{"formula": "ZrMg₂O₄", "sg": "Fd3̄m, #227", "xc": "LDA", "volume [Å3/atom]": 11.1}
{"formula": "SnCdCu₂", "sg": "P6̄m2, #187", "xc": "PBE", "volume [Å3/atom]": 19.1}
{"formula": "Pb₃Cu₈EuSr₂", "sg": "Pnnm, #58", "xc": "PBE+U", "volume [Å3/atom]": 21.4}
{"formula": "KLi2F3", "sg": "Immm", "case": "at 4.5 GPa", "xc": "r2SCAN+D3(BJ)", "volume [Å3/atom]": 10.9}
{"formula": "Zn₂Cl₃Br", "sg": "P3m1, #156", "xc": "r2SCAN+D3(BJ)", "volume [Å3/atom]": 21.9}
{"formula": "VKOSe", "sg": "Pmm2, #25", "xc": "PBEsol", "volume [Å3/atom]": 22.2}
{"formula": "PbGeO3", "sg": "Cm", "case": "+1% uniaxial strain along [100]", "xc": "LDA", "volume [Å3/atom]": 14.4, "experimental value": "unstrained PbGeO3 (R-3): volume 17.08 Å³/atom (293 K, diffraction)"}
{"formula": "SnGe₇", "sg": "Cm, #8", "case": "under biaxial strain of -1% in the (001) plane", "xc": "PBEsol", "volume [Å3/atom]": 23.9}